Calculated properties

[G0W0@r2SCAN] CaSn₂P₂ in P6₃/mmc: electron energy at the onset of rapid impact ionization from G0W0 = 4.59 eV, computed G0W0 quasiparticle gap used in the ionisation rate calculation = 1.02 eV, G0W0 quasiparticle lifetime of electrons 15 eV above the conduction band minimum = 0.37 fs
[G0W0@r2SCAN] Bi₂Ge₂S₅ in Pnma: electron energy at the onset of rapid impact ionization from G0W0 = 4.4 eV, fast impact ionisation onset E_onset for holes (G₀W₀) = 3.9 eV, G0W0 quasiparticle lifetime of electrons 15 eV above the conduction band minimum = 0.48 fs, computed G0W0 quasiparticle gap used in the ionisation rate calculation = 1.70 eV
[G0W0@r2SCAN] NeP₂ in P3̄m1: electron energy at the onset of rapid impact ionization from G0W0 = 5.73 eV, computed G0W0 quasiparticle gap used in the ionisation rate calculation = 3.20 eV, fast impact ionisation onset E_onset for holes (G₀W₀) = 5.5 eV, G0W0 quasiparticle lifetime of electrons 15 eV above the conduction band minimum = 0.64 fs
[G0W0@r2SCAN] SrHfS3 in Pnma: electron energy at the onset of rapid impact ionization from G0W0 = 7.07 eV, computed G0W0 quasiparticle gap used in the ionisation rate calculation = 1.65 eV, fast impact ionisation onset E_onset for holes (G₀W₀) = 4.7 eV, G0W0 quasiparticle lifetime of electrons 15 eV above the conduction band minimum = 0.65 fs
[G0W0@r2SCAN] zinc telluride: electron energy at the onset of rapid impact ionization from G0W0 = 6.42 eV, computed G0W0 quasiparticle gap used in the ionisation rate calculation = 2.48 eV, fast impact ionisation onset E_onset for holes (G₀W₀) = 10.9 eV, G0W0 quasiparticle lifetime of electrons 15 eV above the conduction band minimum = 0.57 fs; vs experiment: band gap = 2.26 eV
[G0W0@r2SCAN] ZrMo2O8 in C2/c: electron energy at the onset of rapid impact ionization from G0W0 = 8.5 eV, computed G0W0 quasiparticle gap used in the ionisation rate calculation = 4.77 eV, fast impact ionisation onset E_onset for holes (G₀W₀) = 16.9 eV, G0W0 quasiparticle lifetime of electrons 15 eV above the conduction band minimum = 1.22 fs
[G0W0@r2SCAN] arsenopyrite-type RuAsS: electron energy at the onset of rapid impact ionization from G0W0 = 3.64 eV, computed G0W0 quasiparticle gap used in the ionisation rate calculation = 1.34 eV, fast impact ionisation onset E_onset for holes (G₀W₀) = 3.0 eV, G0W0 quasiparticle lifetime of electrons 15 eV above the conduction band minimum = 0.61 fs; vs experiment: optical gap = 1.2 eV (arsenopyrite type, 298 K, approximate, diffuse reflectance)
[G0W0@r2SCAN] 2H-SnS2 in P-3m1: electron energy at the onset of rapid impact ionization from G0W0 = 4.89 eV, computed G0W0 quasiparticle gap used in the ionisation rate calculation = 2.59 eV, fast impact ionisation onset E_onset for holes (G₀W₀) = 3.4 eV, G0W0 quasiparticle lifetime of electrons 15 eV above the conduction band minimum = 0.62 fs; vs experiment: band gap = 2.22 eV (CdI2 type, single crystal, 300 K, indirect, allowed transitions, optical absorption)